Q: What does rev-vdW-DF2 give for CdI2-type iron(II) bromide [P-3m1] (+1% [11-20] uniaxial strain)?
A: The density of states N(E) averaged over approximately EF ± 0.2 eV is 0.959 states/eV per atom, the average band velocity magnitude at EF is 1.204 10⁵ m/s, the spin polarisation of the electronic states near the Fermi level is -100 %, the maximum site-projected spin moment is 3.453 Bohr magnetons, the strain-induced change in total energy is 0.435 meV per atom and the σ (uniaxial, tension positive) is 0.559 GPa.
Experiment gives unstrained FeBr2 (CdI2-type, P-3m1) an ordered moment of 4.4 μB (for Fe).

Task: estimate the r2SCAN result for ZrTl [P4/nmm].
Answer: density of states N(E) averaged over approximately EF ± 0.2 eV 1.036 states/eV per atom and average band velocity magnitude at EF 3.418 10⁵ m/s

Task: estimate the PBEsol result for Ag3Cu3Sn2 [Pm].
Answer: density of states N(E) averaged over approximately EF ± 0.2 eV 0.280 states/eV per atom

Task: estimate the LDA result for Ti3TaSi4 [Pmmm].
Answer: density of states N(E) averaged over approximately EF ± 0.2 eV 0.556 states/eV per atom

Task: estimate the LDA (VWN) result for SnNiPF [P4/mmm].
Answer: density of states N(E) averaged over approximately EF ± 0.2 eV 1.141 states/eV per atom, average band velocity magnitude at EF 2.230 10⁵ m/s, spin polarisation of the electronic states near the Fermi level -77.65 % and maximum site-projected spin moment 0.650 Bohr magnetons

Task: estimate the PBE+D3(BJ) result for 1T-titanium diselenide [P-3m1] (2 GPa).
Answer: density of states N(E) averaged over approximately EF ± 0.2 eV 0.316 states/eV per atom and average band velocity magnitude at EF 4.462 10⁵ m/s

Task: estimate the SCAN result for In2BAs3 [P3m1].
Answer: density of states N(E) averaged over approximately EF ± 0.2 eV 0.058 states/eV per atom

Q: What does r2SCAN give for Sr2HfFeO6 [Fm-3m] ((001) plane strained biaxially by +0.8%) (remark: doubtful)?
A: The density of states N(E) averaged over approximately EF ± 0.2 eV is 0.431 states/eV per atom, the spin polarisation of the electronic states near the Fermi level is -36.64 %, the maximum site-projected spin moment is 2.421 Bohr magnetons and the strain-induced change in total energy is 9.159 meV per atom.

Q: What does PBEsol give for CoNiSi4 [P4/mmm] ((001) plane strained biaxially by +1.5%)?
A: The density of states N(E) averaged over approximately EF ± 0.2 eV is 0.177 states/eV per atom and the average in-plane normal stress (+ tensile, − compressive) is 3.275 GPa.

Task: estimate the PBEsol result for Fe3Si [Pm-3m] (remark: doubtful).
Answer: density of states N(E) averaged over approximately EF ± 0.2 eV 0.802 states/eV per atom, spin polarisation of the electronic states near the Fermi level -61.55 %, polycrystalline shear modulus in the Voigt-Reuss-Hill approximation 70.78 GPa, Hill-averaged Young's modulus 192.2 GPa, elastic tensor component C11 260.5 GPa and elastic tensor component C12 206.8 GPa
As measured, Fe3Si (Fm-3m) has a shear modulus of 88 GPa (experimental value quoted from Rausch and Kayser) and a Young's modulus of 203.07 GPa.

Q: What does AM05 give for CsCl-type ruthenium monosilicide?
A: The density of states N(E) averaged over approximately EF ± 0.2 eV is 0.126 states/eV per atom.

Task: estimate the PBE result for Pb3C2Ge [P3m1].
Answer: density of states N(E) averaged over approximately EF ± 0.2 eV 0.243 states/eV per atom

Q: What does PBE give for Pd3Ir3GeSi2 [P-6]?
A: The density of states N(E) averaged over approximately EF ± 0.2 eV is 0.660 states/eV per atom.

Task: estimate the WC+SOC result for TiNbCoAl5 [P4/mmm].
Answer: density of states N(E) averaged over approximately EF ± 0.2 eV 0.674 states/eV per atom

Q: What does PBE give for AuCuIn [F-43m]?
A: The density of states N(E) averaged over approximately EF ± 0.2 eV is 0.395 states/eV per atom.

Q: What does PBE give for RhCoAl2 [P4/mmm]?
A: The density of states N(E) averaged over approximately EF ± 0.2 eV is 0.346 states/eV per atom, the average band velocity magnitude at EF is 3.676 10⁵ m/s, the spin polarisation of the electronic states near the Fermi level is 25.23 % and the maximum site-projected spin moment is 0.267 Bohr magnetons.

Q: What does r2SCAN+rVV10 give for Pd5ZnSe [P4/mmm]?
A: The density of states N(E) averaged over approximately EF ± 0.2 eV is 0.259 states/eV per atom.

Q: What does r2SCAN+rVV10 give for MoSi [P2_13] ((110) plane strained biaxially by +2.4%)?
A: The density of states N(E) averaged over approximately EF ± 0.2 eV is 0.654 states/eV per atom, the strain-induced change in total energy is 21.80 meV per atom and the average in-plane normal stress (+ tensile, − compressive) is 9.850 GPa.

Q: What does r2SCAN+rVV10 give for tin selenide [P6_3/mmc]?
A: The density of states N(E) averaged over approximately EF ± 0.2 eV is 0.170 states/eV per atom, the average band velocity magnitude at EF is 6.445 10⁵ m/s, the polycrystalline shear modulus in the Voigt-Reuss-Hill approximation is 24.24 GPa, the Hill-averaged Young's modulus is 62.93 GPa, the ΔE (vs. Pnma phase) is 106.1 meV per atom and the polycrystalline Poisson's ratio ν (Hill average) is 0.298.
Measurements on SnSe (Pnma) find a Poisson's ratio of 0.37 (ultrasonic pulse echo). Measurements on SnSe (α, Pnma) find a shear modulus of 16 GPa and a Young's modulus of 39 GPa.

Q: What does PBE give for Fe3NiB4 [Pm] (+0.8% biaxial strain in the (010) plane)?
A: The density of states N(E) averaged over approximately EF ± 0.2 eV is 0.574 states/eV per atom, the spin polarisation of the electronic states near the Fermi level is -57.11 %, the maximum site-projected spin moment is 1.074 Bohr magnetons, the strain-induced change in total energy is 1.184 meV per atom and the average in-plane normal stress (+ tensile, − compressive) is 3.326 GPa.

Task: estimate the WC result for IrPtSi2 [P2_1/m] ((001) plane strained biaxially by +1.5%).
Answer: density of states N(E) averaged over approximately EF ± 0.2 eV 0.148 states/eV per atom

Q: What does LDA give for ordered Ta0.25Nb0.75N [P-6m2] ((10-10) plane strained biaxially by +1%)?
A: The density of states N(E) averaged over approximately EF ± 0.2 eV is 0.194 states/eV per atom, the strain-induced change in total energy is 4.526 meV per atom and the average in-plane normal stress (+ tensile, − compressive) is 6.917 GPa.

Q: What does PBEsol give for Zr5Al2C3 [R-3m] (cell parameters taken from Ti5Al2C3) (remark: doubtful)?
A: The density of states N(E) averaged over approximately EF ± 0.2 eV is 0.576 states/eV per atom.

Task: estimate the rev-vdW-DF2 result for Ti2RuCu [P2_1/m].
Answer: density of states N(E) averaged over approximately EF ± 0.2 eV 0.820 states/eV per atom